First-principles data

crystal & symmetry & system & functional & result & measured \\
\hline
S in Al40Ga8N48 at −1% strain & - & - & HSE (32% exact exchange) with Kumagai-Oba charge correction & depth of the (+/−) level 0.243 eV; optical ionization energy E_opt 1.39 eV & - \\
ilmenite-type cadmium metagermanate & - & - & HSE06 hybrid DFT & theoretical smallest direct gap 3.52 eV & - \\
BN: monolayer hexagonal BN with 3 C and 1 O added, and 3 B removed, structure 7c2741 & - & - & our DFT code (PBEsol) & E − E_start -1.72 eV & - \\
simulated CHI₂(CN) & - & - & VASP (PBE-TS) & E_latt 75.3 kJ/mol; molar volume 86.5 cm³/mol & - \\
rhombohedral K₄CaC₃N₆ & R-3m & - & HSE06 hybrid DFT & cell volume per atom 16.7 Å³/atom & - \\
surface composed of H₃C–Si–Si–OCH₃ dimers & - & - & DFT (PBE) & strain and steric energy 0.23 eV per dimer; IP 3.64 eV & - \\
H₃CO–Si(O)–NH–Si–Cl dimer under +1% strain & - & - & DFT (PBE) & strain and steric energy 0.69 eV per dimer; IP 4.10 eV & - \\
TiCoGa5 & P4/mmm & pH: 7 & a Pourbaix diagram (r²SCAN, with tabulated energies of ions and oxides) & aqueous decomposition free energy ΔG_pbx at 0 V and pH 7 1.37 eV atom⁻¹; fraction of non-O, non-H atoms dissolved or released as gas at pH 7 and 0 V 7 %; V(O-containing solid products)/V(parent) at pH 7, E = 0 V 1.7 & - \\
trigonal lithium aluminum disulfide & P3m1 & - & r2SCAN meta-GGA & cell volume per atom 17.2 Å³/atom & - \\
monoclinic V₂TlCs₃O₆F₂ & P2₁/m & - & r2SCAN meta-GGA & ρ 4.69 g cm⁻³; decomposition energy (negative if stable) 17 meV per atom; cohesive energy per atom 4.78 eV atom⁻¹ & - \\
BaIr3B2 & P6/mmm & - & DFT (PBE) & formation energy -0.36 eV atom⁻¹ & - \\
Zn2ZrON2 & R3m & - & HSE06+D3 & cell volume per atom 11.9 Å³/atom & - \\
orthorhombic aluminum chloride oxide & Pmmn & - & HSE06 hybrid DFT & theoretical energy gap 7.37 eV & - \\
surface of H₂P–Si–Si–OH dimers strained by +0.5% & - & - & VASP (PBE, half hole) & ΔBE(O 1s) -0.10 eV; Si 2p binding energy shift of the left atom 0.23 eV & - \\
AlAs (0.8 µm, 5e15 cm⁻³ doping) & - & - & golden-rule ionisation rates on PBE orbitals with energies matched to HSE06 & electron ionisation threshold energy 3.80 eV & - \\
CuAcO2 & R-3m & - & r²SCAN+rVV10 & cell volume per atom 19.6 Å³/atom & - \\
wurtzite gallium monophosphide & P6₃mc & - & r²SCAN+rVV10 & net magnetic moment μ 0.00 μB/atom & - \\
MgBe2N2 & Pnma & C on N's site & r²SCAN+rVV10, against HSE06's band edges & donor ionization energy 4.66 eV; height of the impurity acceptor level above the valence-band edge 1.37 eV; min(E_T − E_V, E_C − E_T) for the deepest defect level 1.37 eV & - \\
TlCu5Se3 & P4/mmm & temperature: 800 & PET-MAD corrected by r²SCAN, by classical dynamics & linear thermal expansivity α averaged over 300–800 K in molecular dynamics with a DFT-corrected ML force field 30.3 ppm/K & - \\
Te–Ga pair in 2 µm thick Si doped to 1 × 10¹⁵ cm⁻³ & - & - & VASP (PBE, one k-point) & energy of the first level measured from the valence-band edge 0.836 eV; trap depth E_c − E_t of the last level 0.318 eV; decimal logarithm of the dark-current density J_d -19.6 A/cm² & - \\
Ge: germanium with 2 O and 1 Si added, structure 567f3b & - & - & our DFT code (PBEsol) & E − E_start 0.79 eV & - \\
orthorhombic NiLa₄N & Cmcm & - & r2SCAN meta-GGA & net magnetic moment μ 0.05 μB/atom & - \\
hexagonal AgSrAs & P6₃/mmc & - & HSE06 hybrid DFT & theoretical smallest direct gap 0.43 eV & - \\
CuGaO₂:Mg (N_Mg = 10^18.5 cm⁻³, T_growth = 650 °C, anion share = 1, Cu share = 1) & - & - & VASP (PBEsol with hybrid band edges) & acceptor binding energy 0.452 eV & - \\
SrHfO3 & Pnma & - & GW (G₀W₀@r²SCAN) & theoretical energy gap 6.52 eV & SrHfO3 (Pnma): band gap 6.1 eV (film, spectroscopic ellipsometry) \\
orthorhombic ZnPt₂Ba₂ & Immm & - & DFT (PBE) & cell volume per atom 26.5 Å³/atom & - \\
tetragonal IrCa₂H₅ & I4mm & - & r2SCAN meta-GGA & ρ 4.90 g cm⁻³; decomposition energy (negative if stable) -59 meV per atom; cohesive energy per atom 3.59 eV atom⁻¹ & IrCa2H5 (fluorite-type metal lattice, Fm-3m): density 4.8 g/cm³ \\
trigonal PtLi₂Cl₆ & P-31m & - & vdW-DF-cx & cell volume per atom 22.0 Å³/atom & - \\
silicon containing 10^19.92 B atoms/cm³ and 10^20 Sn atoms/cm³ as grown in a 10^−6 bar hydrogen ambient at 1200 °C & - & - & VASP (PBEsol) & log₁₀ of the valence-band hole concentration in cm⁻³ 19.92; acceptor binding energy 0.0263 eV; log10 of the compensating charge concentration in cm⁻³ 13.23; chemical potential excess over saturation -0.120 eV & - \\
cubic VYBa₂O₆ & Fm-3m & - & r2SCAN meta-GGA & compression modulus 152 GPa & - \\
rhombohedral PbSbF₉ & R-3 & - & optB86b-vdW & cell volume per atom 14.0 Å³/atom & - \\
Pb9Te10 & R-3m & - & r2SCAN meta-GGA & ρ 7.84 g cm⁻³; decomposition energy (negative if stable) 55 meV per atom; cohesive energy per atom 2.95 eV atom⁻¹; D(E_F) 0.67 per eV per atom & - \\